Computed values

Fe3CoP4O16 (space group Pm)
functional: PBE+U
energy of formation: -2.3 eV per atom

tungsten ditelluride (WTe2), atomically thin sheet
functional: HSE06@PBE
calculated smallest direct gap: 1.665 eV

fluorite-type cobalt disilicide, (001) biaxial strain, ε = -1%
functional: GFN1-xTB (tight binding)
volume: 14 Å³ per atom
experimental value: unstrained CoSi2 (Fm-3m): volume 12.87 Å³/atom (diffraction)

fluorite-type PtSn2
functional: CHGNet 0.3.0 (machine-learned potential)
volume: 23 Å³ per atom
experimental value: volume 22.25 Å³/atom (diffraction)

Al2CuNi (space group P4/mmm)
functional: r2SCAN meta-GGA
density of states within about 0.2 eV of the Fermi level: 0.217 states/eV per atom
mean Fermi velocity: 9.685 10⁵ m/s

Mg3O4Zn (space group Pm-3m), [001], [110] shear strain component = +2.25%
functional: DFT (PBE)
calculated smallest direct gap: 2.959 eV

BiFeO6PbTi (space group Imm2)
functional: LAK
largest spin moment on one atom: 4.060 μB

CoZrN2Cl (space group F222)
functional: DFT (PBEsol)
density of states within about 0.4 eV of the Fermi level: 0.575 states/eV per atom
largest spin moment on one atom: 1.652 μB